PET-OMat-S+D3(BJ) (machine-learned potential) gives CdTlAsSe (R3m, no. 160) a lowest zone-centre optic mode frequency (negative when imaginary) of 26.63 cm⁻¹. DFT-r2SCAN predicts that CaMg₅As₄ (P3̄m1, no. 164) has an E_form of -1.0 eV atom⁻¹. DFT-r2SCAN predicts that RuCu₂Al₃ (P3̄m1, no. 164) has a c-axis resistivity–mean free path product of 15.21 10⁻¹⁶ Ω m². DFT-r2SCAN predicts that rhombohedral aluminum carbide has an average volume per atom of 11 A^3/atom. When it is measured, the volume is 11.42 Å³/atom (diffraction). PET-MAD-S 1.6 (machine-learned potential) predicts that β-Ge3N4 (P63/m) has an average volume per atom of 12 A^3/atom. DFT-r2SCAN gives MgYPt2 (Fm-3m) an average volume per atom of 19 A^3/atom. DFT-HSE06 predicts that Ga₄NAs₂Sb (I4̄2m, no. 121) (at a pressure of 1 GPa) has a length of lattice vector a of 5.506 Å, a unit cell dimension c of 10.67 Å, a density ρ of 5.794 g/cc, a mean nearest-neighbour (NN) spacing of 2.187 Å, a minimum first-shell distance around As of 2.448 Å and a maximum distance from As to its first-shell neighbors of 2.448 Å. LDA (VWN) predicts that ordered Zr₀.₅Hf₀.₅N (Pmmn, no. 59) (at the lattice parameters of ZrTiN₂) has a near-Fermi-level density of states (DOS, window half-width ≈ 0.2 eV) of 0.285 states/eV per atom. WC gives ordered Sc₀.₅Al₀.₅N (P4/mmm, no. 123) (ε_biax = +1.2% in the (001) plane) a total energy per atom referenced to zero strain of 3.746 meV per atom and a ⟨σ∥⟩ (tension positive) of 5.076 GPa. LDA+SOC gives Ti₂Mg (I4/mmm, no. 139) an E_form of 0.0 eV atom⁻¹. DFT-HSE06 gives TiNi₂In (Fm3̄m, no. 225) an average volume per atom of 14 A^3/atom. DFT-HSE06 gives InGaAlP₃ (Cmc2₁, no. 36) a calculated energy gap of 2.1 eV.